We ran SevenNet-l3i5+D3(BJ) (machine-learned potential) on Sr2HfTiO6 [Pmm2] and found that its volume is 13.1 Å³ per atom.

When Pb2SiGe3 [Cm] is calculated with DFT (PBE), the volume is 29.0 Å³ per atom.

We ran rev-vdW-DF2 on SnSi4C2Ge3 [R3m] and found that its volume is 17.3 Å³ per atom.

When Ba2ZrSnO6 [#123] (biaxial ε_∥ = +1.2%, (001) plane) is calculated with DFT (PBEsol), the volume is 14.6 Å³ per atom.

When LiAuO [#70] (-2.25% [100] uniaxial strain) is calculated with optB88-vdW (remark: doubtful: it relaxed to a cell whose proportions differ from the given one's by over 8%), the volume is 13.0 Å³ per atom.

We ran PET-OMat-S (machine-learned potential) on Sn2CGe [#156] (+2% [0001] uniaxial strain) and found that its volume is 22.9 Å³ per atom.

We ran r2SCAN meta-GGA on rock-salt SnAs [Fm-3m] and found that its volume is 23.7 Å³ per atom.

When FeNiB2 [Pmc21] is calculated with DFT (PBEsol), the volume is 7.7 Å³ per atom.

When Ni3Cu3Sn2 [Pm] (+1.5% biaxial strain in the (001) plane) is calculated with PET-OMat-S (machine-learned potential), the volume is 13.8 Å³ per atom.

We ran r2SCAN meta-GGA on NbWTi2O8 [#8] (biaxial ε_∥ = +0.5%, (001) plane) and found that its volume is 12.5 Å³ per atom.

When Ge3Ga2S6 [#160] is calculated with DFT-LDA, the volume is 18.7 Å³ per atom.

When CdCrO4 [#141] is calculated with DFT (PBEsol), the volume is 12.9 Å³ per atom. In experiments on CdCrO4 (Cmcm), the volume is 14.29 Å³/atom (diffraction).